First-principles data

Crystal	Space group	Method	Result	experiment
VO2F	Cc, No. 9	HSE06 hybrid DFT	theoretical minimum direct band gap 2.98 eV	-
Rb2TlGaSn4	Cc	HSE06 hybrid DFT	theoretical minimum direct band gap 0.59 eV	-
SbNOF8	P1	r2SCAN meta-GGA	theoretical minimum direct band gap 2.56 eV	-
Cu2GeO3	Ama2, No. 40	HSE06 hybrid DFT	theoretical minimum direct band gap 2.43 eV; density 3.44 g/cm^3; energy relative to competing phases 71 meV atom⁻¹	-
K4SnSi7As12	C2/c	HSE06 hybrid DFT	theoretical minimum direct band gap 1.61 eV	-
SnS	Pnma, No. 62	HSE06+D3	theoretical minimum direct band gap 1.21 eV; density 5.43 g/cm^3; energy relative to competing phases -101 meV atom⁻¹	smallest direct gap 1.3 eV (alpha-SnS, orthorhombic Pnma, single crystal, 300 K, spectroscopic ellipsometry), density 5.27 g/cm³
CaCr2O7	P21	r2SCANh	theoretical minimum direct band gap 3.99 eV; density 2.24 g/cm^3; energy relative to competing phases 69 meV atom⁻¹	-
NiGeS	Pca2_1, No. 29	HSE06 hybrid DFT	theoretical minimum direct band gap 0.57 eV	-
CsSn2I5	C2/m	HSE06 hybrid DFT	theoretical minimum direct band gap 1.31 eV; theoretical fundamental gap including spin–orbit effects 1.14 eV	-
ZnSn2Cl6	C2/c, No. 15	r2SCAN meta-GGA	theoretical minimum direct band gap 3.75 eV	-
LiAl4O5(OH)3	Pm, No. 6	HSE06 hybrid DFT	theoretical minimum direct band gap 7.40 eV	-
Ag3TaS4	Pnma, No. 62	HSE06 hybrid DFT	theoretical minimum direct band gap 1.86 eV	-
IrPTe	P2_13, No. 198	HSE06 hybrid DFT	theoretical minimum direct band gap 2.23 eV	-
Bi4Ta9Nb3S24	P-62m, No. 189	HSE06 hybrid DFT	theoretical minimum direct band gap 0.67 eV; density 7.11 g/cm^3; energy relative to competing phases 4 meV atom⁻¹	-
ZnAlAsS	R3m, No. 160	HSE06 hybrid DFT	theoretical minimum direct band gap 2.27 eV; theoretical fundamental gap including spin–orbit effects 2.17 eV	-
AcScO3	R-3c	r2SCANh	theoretical minimum direct band gap 5.54 eV; theoretical fundamental gap including spin–orbit effects 5.51 eV; density 7.71 g/cm^3; energy relative to competing phases 7 meV atom⁻¹	-
AuGaTe2	Ibam	HSE06 hybrid DFT	theoretical minimum direct band gap 0.81 eV	-
MgSc2O4	Fd-3m, No. 227	HSE06 hybrid DFT	theoretical minimum direct band gap 5.75 eV; density 3.54 g/cm^3; energy relative to competing phases 38 meV atom⁻¹	-
WFeSi	F-43m, No. 216	HSE06 hybrid DFT	theoretical minimum direct band gap 1.44 eV	-
NaNbO2	P-6m2, No. 187	HSE06 hybrid DFT	theoretical minimum direct band gap 2.40 eV; theoretical fundamental gap including spin–orbit effects 2.12 eV	-
CuGaGeSiAs4	I-4, No. 82	HSE06 hybrid DFT	theoretical minimum direct band gap 1.11 eV	-
Be2SiO4	I-42d	HSE06 hybrid DFT	theoretical minimum direct band gap 8.11 eV	Be2SiO4 (R-3): band gap 8.5 eV (single crystal, 300 K, estimate from VUV reflection and luminescence excitation spectra)
ThTiO4	I4_1/a, No. 88	HSE06 hybrid DFT	theoretical minimum direct band gap 5.56 eV	-
Zn15In2P12	C2/c	r2SCAN meta-GGA	theoretical minimum direct band gap 0.55 eV	-
Na2SnS3	C2/m, No. 12	HSE06 hybrid DFT	theoretical minimum direct band gap 2.77 eV	-
LiZnInP2	P-4m2	HSE06 hybrid DFT	theoretical minimum direct band gap 1.71 eV; density 4.21 g/cm^3; energy relative to competing phases 52 meV atom⁻¹	-
Zn2SbI	I-42d, No. 122	HSE06+D3	theoretical minimum direct band gap 2.18 eV; theoretical fundamental gap including spin–orbit effects 1.91 eV; density 5.31 g/cm^3; energy relative to competing phases 72 meV atom⁻¹	-
Lu2Cu4O5	P2_1/m, No. 11	HSE06 hybrid DFT	theoretical minimum direct band gap 2.07 eV; theoretical fundamental gap including spin–orbit effects 2.04 eV	-
cristobalite-type PON	I2_12_12_1, No. 24	HSE06 hybrid DFT	theoretical minimum direct band gap 7.22 eV; density 2.67 g/cm^3	-
NaBO2	I-42d, No. 122	HSE06 hybrid DFT	theoretical minimum direct band gap 8.38 eV; density 3.24 g/cm^3	NaBO2 (phase not stated): density 2.46 g/cm³ (298 K, hexagonal crystals)
ZnGaSbTe	R3m, No. 160	HSE06 hybrid DFT	theoretical minimum direct band gap 1.17 eV; density 5.50 g/cm^3	-
SnGe2I6	R-3, No. 148	HSE06 hybrid DFT	theoretical minimum direct band gap 2.51 eV	-